solid hydrogen peroxide (HO), at 4 GPa
functional: HSE06+D3
lattice constant a: 3.834 Å
lattice constant c: 7.378 Å
density: 2.083 g/cm³
mean distance to the nearest neighbour: 0.996 Å
shortest distance from H to its first shell of neighbours: 0.996 Å
longest distance from H to its first shell of neighbours: 0.996 Å
measured: HO (solid, P41212) at ambient pressure: density = 1.71 g/cm³; HO (tetragonal, P41212) at ambient pressure: a = 4.06, c = 8 Å (below -0.9 C)

CuMoO4-III (P-1), -3% biaxial strain in the (010) plane
functional: DFT-HSE06
remark: not the ground state
volume: 11.1 Å³/atom
measured: unstrained CuMoO4 (P-1): volume = 11.13 Å³/atom (diffraction)

α-germanium telluride, +3.6% shear strain between [11-20] and [1-100]
functional: DFT (LDA)
remark: doubtful: the gap is so narrow that the bands may be crossed or inverted
computed band gap: 0.08 eV
measured: unstrained GeTe (distorted rock salt, R3m): band gap = 0.6 eV

zinc indium selenide (ZnIn2Se4) (P-42m)
functional: vdW-DF3-opt1
elastic Debye temperature: 214.8 K

Co4Al3Si (P4/mmm)
functional: PET-OMat-S (machine-learned potential)
remark: without LO-TO splitting
top optical phonon: 394 cm-1

RbHS (P21/m)
functional: DFT (LDA)
volume: 23.7 Å³/atom

MnIr7 (Fm-3m)
functional: r2SCAN+rVV10
remark: not the ground state
net moment: 0.41 μB/atom

CdHgZn2Se4 (P-42m), +1.5% shear strain between [110] and [001]
functional: DFT-r2SCAN
energy relative to the unstrained cell: 0.514 meV/atom
shear stress: 0.426 GPa

ZrIn2Ga (I4/mmm), at 0.5 GPa
functional: DFT-PBEsol
lowest optical phonon at the zone centre (negative if imaginary): 89.14 cm⁻¹

Ba2Nb2O7 (C2/m)
functional: SevenNet-l3i5 (machine-learned potential)
energy of formation: -2.80 eV/atom

ordered In2.5Ga0.5S4 (I-4), +1% uniaxial strain along [110]
functional: PET-OMAD-S (machine-learned potential)
volume: 23.2 Å³/atom

V4W (R-3m), at 12 GPa
functional: DFT-r2SCAN
remark: without LO-TO splitting
top optical phonon: 291 cm-1

SrMgAg2Ga2 (P-3m1)
functional: DFT-PBEsol
remark: without LO-TO splitting
top optical phonon: 223 cm-1

W2VC3 (Cm)
functional: DFT-HSE06
density of states within about 0.2 eV of the Fermi level: 0.459 states/eV per atom

CsNaOsO4 (I-4)
functional: DFT-r2SCAN
remark: without LO-TO splitting
top optical phonon: 899 cm-1

HfV2TaC4 (Pmm2), on the lattice of TiV2TaC4
functional: DFT-r2SCAN
density of states within about 0.2 eV of the Fermi level: 0.372 states/eV per atom

InGa3P3As (R3m), -1% biaxial strain in the (0001) plane
functional: r2SCAN0
computed band gap: 2.12 eV

Sn2Ge3Se2Te3 (Cm)
functional: DFT-r2SCAN
volume: 28.4 Å³/atom

Co2RhNi3Sc6 (Immm)
functional: DFT-r2SCAN
lowest optical phonon at the zone centre (negative if imaginary): 99.97 cm⁻¹

RuNiSn4 (R-3m)
functional: DFT-PBEsol
density of states within about 0.2 eV of the Fermi level: 0.492 states/eV per atom
shear modulus (Hill average): 34.78 GPa
Young's modulus (Hill average): 94.12 GPa
elastic constant C11: 146.1 GPa
elastic constant C12: 84.66 GPa
elastic constant C13: 85.75 GPa

MgGaTlSe2Te2 (C2)
functional: TASK
computed smallest direct gap: 1.308 eV

KLi2AsBr6 (R-3)
functional: r2SCAN+SOC
computed smallest direct gap: 3.429 eV

SnSi3 (Imm2), -0.8% uniaxial strain along [001]
functional: DFT-r2SCAN
lowest optical phonon at the zone centre (negative if imaginary): 50.89 cm⁻¹

ZnSiN2 (I-42d)
functional: r2SCAN+D3(BJ)
mean electronic relative permittivity: 4.848
long-wavelength refractive index (mean over directions): 2.202
birefringence (extraordinary less ordinary index): -0.032
measured: ZnSiN2 (Pna21): refractive index = 2.18 (film, at 676.4 nm, in the basal plane, TM guided mode, assumed to be n_y)